Calculated properties

rVV10 run on ordered MoS1.5Se0.5 (P3m1), point defect V_Se^{0}, 24-atom supercell, elemental reference states (remark: doubtful: it includes the strain energy of another functional's geometry) finished: defect formation energy = 2.03 eV
PBEsol run on (11-20) HfPdO3 surface (R-3), 11.0 Å thin film (remark: doubtful: it includes the strain energy of another functional's geometry) finished: surface energy = 0.06 J m⁻²
HSEsol run on barium zinc oxysulfide (BaZnOS) (Cmcm) finished: computed Eg = 3.27 eV; vs experimental value: band gap 3.9 eV (powder, diffuse reflectance)
rSCAN run on (010) BiSbSe3 surface (Cc), 7.5 Å thin film (remark: doubtful: it includes the strain energy of another functional's geometry) finished: surface energy = 0.05 J m⁻²
r2SCAN run on GeZrO4 (Cmmm), (100) surface, 9.8 Å film finished: electron affinity χ = 6.80 eV
r2SCAN run on ordered Sr0.25Ca0.75Si2 (C222) finished: enthalpy of mixing ΔH_mix from the I41/amd end members SrSi2 and CaSi2 = 5.305 meV/atom
r2SCAN run on molybdenum disulphide (MoS2), point defect I_S in a sheet, doped with 7.14% iodine finished: net μ_spin per cell = 1 μ_B, maximum site-projected spin moment = 0.312 μ_B
PET-OMat-S (machine-learned potential) run on (11-20) AlGaNAs surface (P3m1), 5.3 Å thin film finished: surface energy = 0.30 J m⁻²
WC run on ordered Ge0.0625Si0.9375 (Amm2), point defect In_Si (site 4 of 8), 1-in-30 replacement (remark: doubtful: it includes the strain energy of another functional's geometry) finished: ΔE_sub = 1.29 eV
r2SCAN run on (001) rocksalt lead(II) selenide surface, 12.4 Å thin film finished: electron affinity χ = 3.33 eV; vs experimental value: PbSe (Fm-3m): electron affinity 4.2 eV
LAK run on RbCl (R-3m), under +1% of biaxial strain in the (111) plane finished: computed largest spacing between adjacent energy levels near the Fermi level = 5.519 eV, computed gap between the highest occupied and lowest unoccupied levels = 5.519 eV; vs experimental value: unstrained RbCl (NaCl type, Fm-3m): band gap 8.2 eV
revPBE run on Ta2W2Mo (R3m), Ti substituting for Mo, 1 in 7 finished: electronic density of states near the Fermi level (within about 0.4 eV) = 0.589 states/eV per atom
r2SCAN run on PdNiGe (Amm2), (010) surface, 5.5 Å film (remark: doubtful: it includes the strain energy of another functional's geometry) finished: surface energy = 1.71 J m⁻²
PET-OMat-S (machine-learned potential) run on GaHf2Si (Pmn2_1) finished: Hill shear modulus = 81.09 GPa, E_VRH = 202.6 GPa
PBEsol run on (010) ZnMg5O6 surface (Cmmm), 19.0 Å thin film finished: surface energy = 0.99 J m⁻²
SevenNet-l3i5 (machine-learned potential) run on (100) SnSrP surface (P4/nmm), 6.5 Å thin film finished: surface energy = 0.59 J m⁻²
r2SCAN run on RhRu9 (P-6m2) finished: electronic density of states near the Fermi level (within about 0.4 eV) = 0.841 states/eV per atom
r2SCAN run on GaAl11Mo3Ti3 (Cm), dopants on nearby sites (remark: doubtful: the cells may differ in a second way, such as a distortion that only some of them made, so their differences needn't come from the stated change) finished: electronic density of states near the Fermi level (within about 0.4 eV) = 0.567 states/eV per atom
PET-OMat-S+D3(BJ) (machine-learned potential) run on (010) ordered In0.5Ga0.5AlS3 surface (Cm), 3.7 Å thin film finished: surface energy = 0.58 J m⁻²
PBEsol run on CuFe (P4/mmm) (remark: without LO-TO splitting) finished: highest-frequency Γ mode without LO–TO splitting = 285 cm-1
PBEsol run on anatase HfO2 (I41/amd), (001) surface, 7.8 Å film finished: avg. NN distance rNN = 2.049 Å, slab thickness between the outermost nuclei = 6.210 Å, closest atom–atom distance = 2.042 Å
PBEsol run on SnBa3S5 (I4/mcm), point defect V_Ba^{0} (8-fold site), 36-atom supercell, elemental reference states finished: defect formation energy = 6.01 eV
r2SCAN run on A15 Ti3Ir (Pm-3n), Hf substituting for Ti, 16.7% Hf finished: electronic density of states near the Fermi level (within about 0.4 eV) = 1.117 states/eV per atom
r2SCAN run on Zn2Ni3O8 (P6_3mc), point defect V_Zn^{0} (6-fold site), 26-atom supercell, elemental reference states finished: defect formation energy = 6.22 eV